With HSE06+D3, we obtain for HP1-SiS2 in P21/c (at 2 GPa) (remark: without LO-TO splitting) a top optical phonon of 621 cm-1. Measurements on SiS2 (bulk chain structure of edge-sharing tetrahedra, Ibam) at ambient pressure find a highest zone-centre phonon of 630 cm⁻¹ (Raman).

Calculations on Ga$_{2}$InAsSb$_{2}$ in P3m1 ((10-10) in-plane biaxial strain of -4.5%) with r2SCAN meta-GGA yield a lattice constant c of 10.19 Å, a density of 5.810 g/cm³, a mean distance to the nearest neighbour of 2.561 Å, a shortest distance from Ga to its first shell of neighbours of 2.528 Å, a longest distance from Ga to its first shell of neighbours of 2.643 Å and a strain normal to the (10-10) plane of 3.495 %.

Calculations on Ag$_{4}$PdYb in F-43m with HSE06 hybrid DFT yield an energy of formation of -0.22 eV/atom.

Calculations on GaPOS$_{3}$ in P1 (uniaxial strain ε = +2.4% along [001]) with HSE06 hybrid DFT yield a theoretical smallest direct gap of 4.255 eV.

Calculations on GeInSbSe in P3m1 with rev-vdW-DF2 (remark: without LO-TO splitting) yield a top optical phonon of 243 cm-1.

Calculations on ordered LiTlS$_{0.5}$Te$_{1.5}$ in C2 with DFT (PBEsol) yield a theoretical band gap of 0.60 eV.

Calculations on MgCa$_{2}$S$_{3}$ in P-3m1 with LMBJ yield a hole mass (harmonic mean over directions) of 0.675 m_e.

Calculations on Ga$_{4}$GeSb$_{2}$Te in I-42m with DFT-LDA yield a volume of 26.7 Å³/atom.

Calculations on NbAg$_{3}$S$_{2}$TeSe in Cm (under biaxial strain of +2% in the (001) plane, other dimensions fixed) with r2SCAN meta-GGA yield a lowest optical phonon at the zone centre (negative if imaginary) of 40.54 cm⁻¹, a mean electronic relative permittivity of 5.202 and a long-wavelength refractive index (mean over directions) of 2.281.

Calculations on In2Ga3P3As2 in R3m with r2SCAN meta-GGA yield a lowest optical phonon at the zone centre (negative if imaginary) of 39.92 cm⁻¹, a mean lattice thermal conductivity at 300 K of 19.74 W/(m K) and a lattice thermal conductivity across the c axis at 300 K of 22.93 W/(m K).

With DFT (PBEsol), we obtain for MgHg2S3 in Imm2 a theoretical smallest direct gap of 0.536 eV.

Calculations on ZnMnLa$_{6}$N$_{2}$ in I4/mmm (under biaxial strain of +2.4% in the (110) plane, other dimensions fixed) with PBEsol+DMFT yield a largest lasting moment of a d shell in the paramagnet of 3.766 μB and a largest instantaneous moment of a d shell of 3.853 μB.

With DFT (PBEsol), we obtain for Cu$_{2}$AuAgCa$_{2}$Si$_{4}$ in C222 a density of states within about 0.4 eV of the Fermi level of 0.316 states/eV per atom, a shear modulus (Hill average) of 47.28 GPa, a Young's modulus (Hill average) of 122.5 GPa, a highest zone-centre vibration of the computed cell of 439.3 cm⁻¹, an energy of mixing from CaAgCuSi2 and CaAuCuSi2 in the I-4m2 structure of -0.183 meV/atom and a Poisson's ratio (Hill average) of 0.295.

With DFT (PBEsol), we obtain for MgHg$_{2}$BeTe$_{4}$ in I-4 (remark: doubtful) a mean electronic relative permittivity of 10.02 and a long-wavelength refractive index (mean over directions) of 3.166.

Calculations on Zr$_{2}$Lu$_{2}$S$_{7}$ in Fd-3m with revPBE0 yield a theoretical smallest direct gap of 2.089 eV.

With DFT (PBEsol), we obtain for Cu$_{2}$PdFe in P4mm (remark: without LO-TO splitting) a top optical phonon of 267 cm-1.